compound	symmetry	case	method	result	expt.
NaInO2	R-3m	+1.2% biaxial strain in the (0001) plane	DFT (PBEsol)	transverse speed of sound in a polycrystal 3.173 km/s; elastic Debye temperature 450.4 K	-
TaSiC2	P3m1, no. 156	-	DFT (PBEsol)	formation energy 0.10 eV per atom	-
AlB2-type yttrium diboride	-	-	LAK	volume 12.3 Å³ per atom	volume 11.98 Å³/atom (diffraction)
NaLi3Cl4	Pm-3m, no. 221	-	PBE+D4	volume 18.4 Å³ per atom	-